Crystal & Space group & System & Theory & Remark & Result & measured \\
\hline
tetragonal Pb$_4$HgSe$_5$ & I4/mmm, tetragonal & - & r2SCAN+rVV10 & - & density of states within about 0.2 eV of the Fermi energy 0.051 states/eV per atom & - \\
C54 RuAl$_2$ & - & uniaxially strained by +1.2% along [010] & sX-LDA & - & calculated VBM–CBM gap 0.22 eV & unstrained RuAl2 (Fddd): band gap 0.3 eV (polycrystal, 95% dense, Arrhenius fit of resistivity above 500 K) \\
XeF3 & P21/c & - & rSCAN & doubtful: it includes the strain energy of another functional's geometry & heat of formation -0.69 eV atom⁻¹ & - \\
Ti3Cu & Pm-3m & on the lattice of Zr3Cu & r2SCAN & - & density of states within about 0.2 eV of the Fermi energy 1.138 states/eV per atom; average band velocity magnitude at E$_F$ 2.381 10⁵ m/s; spin polarisation in the vicinity of the Fermi level 3.21 %; largest on-site spin moment 1.238 Bohr magnetons & - \\
MgInSnPb & P4mm & - & PBEsol & without LO-TO splitting & highest optical phonon frequency at Γ 187 cm⁻¹ & - \\
triclinic MgGa$_2$SSe$_3$ & P1, triclinic & uniaxially strained by +2% along [001] & mTASK & - & calculated VBM–CBM gap 3.81 eV & - \\
tetragonal NbCo$_4$Al$_3$ & P4/mmm, tetragonal & - & PBEsol & - & heat of formation -0.52 eV atom⁻¹ & - \\
Ba3Sb2P & P-62m & - & PBEsol & - & cell volume per atom 38.0 Å3/atom & - \\
rhombohedral ScAuS$_2$ & R$\bar{3}$m, rhombohedral & - & PET-OMat-S (machine-learned potential) & without LO-TO splitting & highest optical phonon frequency at Γ 264 cm⁻¹ & - \\
trigonal LaIrCoO$_6$ & P312, trigonal & external pressure of 8 GPa & HSE06 & doubtful & calculated VBM–CBM gap 0.91 eV & - \\
orthorhombic VMoB$_3$ & Amm2, orthorhombic & Amm2 atomic arrangement with 39% mixed pairs & MACE-MPA-0 (machine-learned potential) & - & cell volume per atom 8.9 Å3/atom & - \\
RhCo7 & P-6m2 & -1.2% biaxial strain in the (11-20) plane & HSE06 & - & density of states within about 0.2 eV of the Fermi energy 0.257 states/eV per atom; spin polarisation in the vicinity of the Fermi level -31.34 %; largest on-site spin moment 2.132 Bohr magnetons & - \\
rhombohedral Cd$_7$ZnSeTe$_7$ & R3m, rhombohedral & - & Stillinger-Weber (force field) & - & cell volume per atom 32.4 Å3/atom & - \\
tetragonal Ti$_3$Ni$_2$Zn & P4/mmm, tetragonal & - & r2SCAN & - & density of states within about 0.2 eV of the Fermi energy 1.252 states/eV per atom & - \\
cubic NbRuCo$_4$ & F$\bar{4}$3m, cubic & +0.75% equibiaxial strain in (111) & MACE-MPA-0 (machine-learned potential) & - & cell volume per atom 12.5 Å3/atom & - \\
cubic Ti$_4$Nb$_4$Ta$_4$CoCu$_3$ & P$\bar{4}$3m, cubic & - & MACE-MPA-0 (machine-learned potential) & - & heat of formation 0.09 eV atom⁻¹ & - \\
orthorhombic HfTi$_3$SiC$_2$ & Cmcm, orthorhombic & - & r2SCAN & - & heat of formation -0.91 eV atom⁻¹ & - \\
Ac4SiGeI4 & P2/m & +2.4% biaxial strain in the (001) plane & rev-vdW-DF2 & - & maximum first-shell bond length around actinium 3.426 Å; lattice strain perpendicular to the (001) planes -2.055 % & - \\
trigonal Co$_5$Pd$_4$Ni & P3m1, trigonal & uniaxially strained by -2% along [1$\bar{1}$00] & r2SCAN & - & calculated VBM–CBM gap 0.00 eV & - \\
monoclinic LaRuSnSi & P2$_1$/m, monoclinic & using the LaRuGeSi cell parameters & MACE-MPA-0 (machine-learned potential) & - & K$_0$ 160 GPa & - \\
rhombohedral ordered InAs$_{0.2}$Sb$_{0.8}$ & R3m, rhombohedral & - & optB88-vdW & - & cell volume per atom 35.2 Å3/atom & - \\
monoclinic MgCd$_2$Hg$_2$Se$_5$ & C2, monoclinic & - & r2SCAN & - & heat of formation -0.68 eV atom⁻¹ & - \\
orthorhombic LiHTe & Pmc2$_1$, orthorhombic & +2.25% equibiaxial strain in (100) & rev-vdW-DF2 & - & hole effective mass (harmonic mean over directions) 0.501 m0; E$_{strained}$ − E$_{unstrained}$ 1.905 meV atom⁻¹; average of the two in-plane principal stresses (tension taken as positive) 0.608 GPa & - \\
trigonal Ba$_3$Fe$_2$GeO$_9$ & P$\bar{3}$m1, trigonal & - & M06-SX & - & magnetic moment 0.53 Bohr magnetons per atom & - \\
orthorhombic Cu$_3$SF$_8$ & C222, orthorhombic & - & PBEsol & - & magnetic moment 0.08 Bohr magnetons per atom & - \\
rhombohedral CaSnO$_3$ & R$\bar{3}$, rhombohedral & - & MACE-MPA-0 (machine-learned potential) & - & cell volume per atom 13.9 Å3/atom & volume 13.29 Å³/atom (diffraction) \\
rhombohedral CsRb$_3$Gd$_4$S$_8$ & R$\bar{3}$m, rhombohedral & - & HSE12 & - & K$_0$ 44 GPa & - \\
tetragonal TiTaNiGe$_5$ & P4/mmm, tetragonal & - & HSE06 & - & cell volume per atom 15.4 Å3/atom & - \\
tetragonal Ti$_3$Mo$_2$Al & P4/mmm, tetragonal & - & PBEsol & - & lowest optical-branch frequency at the BZ center (negative for an imaginary mode) 101.1 cm⁻¹ & - \\
CaInBr3 & R3m & on the lattice of CaInCl3 & DD-RSH-CAM & - & calculated E$_g$ (direct) 5.199 eV & - \\
orthorhombic BaSrHfS$_4$ & Cmmm, orthorhombic & -0.5% equibiaxial strain in (001) & PBEsol & doubtful & CBM effective mass 0.23 m0 & - \\
rhombohedral Cd$_2$InSbO$_6$ & R3, rhombohedral & uniaxially strained by +0.75% along [0001] & HSE06 & - & cell parameter a 5.535 Å; c 14.27 Å; ρ 7.336 g/cm³; avg. NN distance r$_{NN}$ 2.053 Å; d$_{min}$(Sb–first shell) 1.982 Å; maximum first-shell bond length around antimony 2.011 Å & unstrained Cd2InSbO6 (rhombohedral Mg3TeO6 type, R-3): density 7.01 g/cm³ (X-ray density) \\